Computed values

| Formula | Symmetry | Case | Theory | Remark | Result | lab value |
|---|---|---|---|---|---|---|
| VAg | P4/nmm, no. 129 | at p = 16 GPa | HSE12s | - | lowest q = 0 optical phonon frequency ν_opt (minus sign if imaginary) 148.7 cm-1 | - |
| NaInGeO4 | I-4, no. 82 | - | DFT-HSE06 | - | computed band gap 4.2 eV | - |
| V7Cu | Im-3m | - | r2SCAN+SOC | - | electronic density of states near the Fermi level (within about 0.2 eV) 1.301 states/eV per atom | - |
| RaSr2Se3 | P-3m1, no. 164 | - | M05-2X | - | computed band gap 5.2 eV | - |
| ordered CuIn0.5Al0.5SSe | P1, no. 1 | - | TM | - | ΔE_f -0.5 eV per atom | - |
| CsNbCl6 | R-3 | at 8 GPa | DFT-r2SCAN | - | lowest q = 0 optical phonon frequency ν_opt (minus sign if imaginary) 85.43 cm-1 | - |
| Nb2Al | I4/mcm, no. 140 | - | rev-vdW-DF2 | - | electronic density of states near the Fermi level (within about 0.2 eV) 0.694 states/eV per atom | - |
| HfSnZrSe5Te | Cm, no. 8 | - | vdW-DF-cx | - | ΔE_f -1.0 eV per atom | - |
| MoAu | Pmmn | - | vdW-DF-cx | - | ΔE_f 0.2 eV per atom | - |
| Ca3Ag2Cu | Cmmm, no. 65 | - | DFT-PBEsol | - | ΔE_f -0.2 eV per atom | - |
| Hf4O | Pm-3m | - | DFT (LDA) | - | electronic density of states near the Fermi level (within about 0.2 eV) 0.682 states/eV per atom | - |
| potassium azide (KN3) | P4/mmm, no. 123 | - | DFT-r2SCAN | - | V/N 17 Å^3/atom | KN3 (I4/mcm): volume = 16.62 Å³/atom (diffraction) |
| Pb2Fe2OS2F2 | I4/mmm, no. 139 | at p = 6 GPa | PBEsol+SOC | - | net magnetization 0.8 Bohr magnetons per atom | - |
| LaPd4Au | Cmmm, no. 65 | - | DFT (LDA) | doubtful: it includes the strain energy of another functional's geometry | ΔE_f -0.6 eV per atom | - |
| TiNb2Mo3 | Cmm2, no. 35 | (100) plane strained biaxially by +1.2% | TPSS | - | computed band gap 0.0 eV | - |
| δ-TaNO | - | +1.5% biaxial strain parallel to (001), zero out-of-plane strain | DFT-PBEsol | doubtful: two programs disagree under PBEsol | optical birefringence (extraordinary minus ordinary) -0.114 | - |